{"formula": "NiCuTe", "sg": "F-43m", "xc": "vdW-DF3-opt1", "remark": "without LO-TO splitting", "top zone-centre optical mode [cm⁻¹]": 221}
{"formula": "ordered RaFe2As0.5P1.5", "sg": "Amm2", "xc": "DFT-LDA", "formation energy from the elements [eV atom⁻¹]": -0.84}
{"formula": "Na3AuO", "sg": "Pm-3m", "xc": "r2SCAN meta-GGA", "average lattice thermal conductivity at 300 K [W/mK]": 2.065, "orientation-averaged phonon thermal conductivity at 300 K for isotopically pure material [W/mK]": 2.067}
{"formula": "LaThN2I", "sg": "P21/m", "case": "at 2 GPa", "xc": "DFT (PBEsol)", "remark": "without LO-TO splitting", "top zone-centre optical mode [cm⁻¹]": 604}
{"formula": "ordered Mg0.5Hg0.25Zn0.25Te0.75Se0.25", "sg": "Pm", "xc": "r2SCAN+D3(BJ)", "remark": "doubtful", "relative permittivity ε_r (electronic contribution, averaged over directions)": 6.843, "orientationally averaged refractive index in the long-wavelength limit": 2.616}
{"formula": "WMoRh2", "sg": "P4/mmm", "xc": "PET-OMat-S (machine-learned potential)", "atomic volume [Å^3/atom]": 14.9}
{"formula": "Pd5In", "sg": "P-62m", "xc": "AM05", "formation energy from the elements [eV atom⁻¹]": -0.32}
{"formula": "Ca2CuRh3", "sg": "R-3m", "xc": "DFT (PBEsol)", "formation energy from the elements [eV atom⁻¹]": -0.34}
{"formula": "Ba3BeN2O", "sg": "P4/mmm", "xc": "HSE06 hybrid DFT", "theoretical lowest direct band-gap energy E_dir [eV]": 1.495}
{"formula": "C4SiTiW2", "sg": "P3m1", "case": "+2% biaxial (0001) strain at constant perpendicular cell length", "xc": "PBEsol+DMFT", "largest screened d-shell local moment in the paramagnetic phase [μ_B]": 0.060, "largest instantaneous d-shell magnetic moment [μ_B]": 1.474, "quasiparticle mass enhancement": 1.021}
{"formula": "ordered Cd0.75Hg0.25S0.5Se0.5", "sg": "P3m1", "xc": "PBEsol+D3", "remark": "doubtful: the gap is so narrow that the bands may be inverted", "CBM effective mass [mₑ]": 0.05}
{"formula": "ZrPdAg", "sg": "I4mm", "xc": "r2SCAN meta-GGA", "atomic volume [Å^3/atom]": 18.0}
{"formula": "GeSi7VW3", "sg": "P4mm", "xc": "DFT (PBEsol)", "C33 [GPa]": 495.5, "C44 [GPa]": 204.3, "VRH Poisson's ratio": 0.172, "v_L (polycrystal) [km/s]": 7.081, "transverse acoustic velocity v_T in polycrystalline form [km/s]": 4.455, "Debye temperature Θ_D from the average sound velocity [K]": 615.5}
{"formula": "SrCaSc2P2O2", "sg": "Pm", "xc": "N12", "atomic volume [Å^3/atom]": 21.8}
{"formula": "AsAuCs2", "sg": "Cmcm", "xc": "r2SCAN meta-GGA", "formation energy from the elements [eV atom⁻¹]": -0.63}
{"formula": "ordered IrAsTe0.5Se0.5", "sg": "P2_1", "xc": "rev-vdW-DF2", "atomic volume [Å^3/atom]": 19.3}
{"formula": "BrTeY", "sg": "P4/nmm", "xc": "PET-OMat-S+D3(BJ) (machine-learned potential)", "lowest optical phonon frequency at Γ (imaginary shown as negative) [cm⁻¹]": 72.33, "average lattice thermal conductivity at 300 K [W/mK]": 2.277, "phonon thermal conductivity perpendicular to the c-axis at 300 K [W/mK]": 2.501, "c-axis component of the lattice thermal conductivity tensor at 300 K [W/mK]": 1.829, "orientation-averaged phonon thermal conductivity at 300 K for isotopically pure material [W/mK]": 2.289}
{"formula": "EuGe2-type BaSi2", "case": "uniaxially strained by +2.4% along [0001]", "xc": "OFR2", "atomic volume [Å^3/atom]": 25.3, "lab value": "unstrained BaSi2 (P-3m1): volume = 25.20 Å³/atom (diffraction)"}
{"formula": "Ba2Ag2SnAs", "sg": "P-6m2", "xc": "r2SCAN meta-GGA", "atomic volume [Å^3/atom]": 30.5}
{"formula": "LaPdSi", "sg": "P6_3/mmc", "xc": "N12", "D(E) averaged from about 0.2 eV below to about 0.2 eV above E_F [states/eV per atom]": 0.979, "Voigt–Reuss–Hill shear modulus [GPa]": 36.22, "VRH Young's modulus [GPa]": 97.21, "C11 [GPa]": 170.0, "C12 [GPa]": 101.6, "C13 [GPa]": 73.35}
{"formula": "CaO3Sr2", "sg": "P-3m1", "case": "+0.5% equibiaxial strain in (0001)", "xc": "rigid-ion Morse (force field)", "remark": "without LO-TO splitting", "top zone-centre optical mode [cm⁻¹]": 502}
{"formula": "Ru3Ta4", "sg": "P6/mmm", "xc": "DFT (PBEsol)", "incompressibility [GPa]": 261}
{"formula": "ordered In0.25Al0.75Se", "sg": "P6_3mc", "case": "keeping the InAl3Te4 lattice", "xc": "HSE06+D3(BJ)", "theoretical band gap [eV]": 1.25}
{"formula": "As3CdO6Tl", "sg": "R3", "xc": "SevenNet-0 (machine-learned potential)", "C11 [GPa]": 13.07, "C12 [GPa]": 13.38, "C13 [GPa]": 6.41, "C33 [GPa]": 35.97, "C44 [GPa]": -0.87}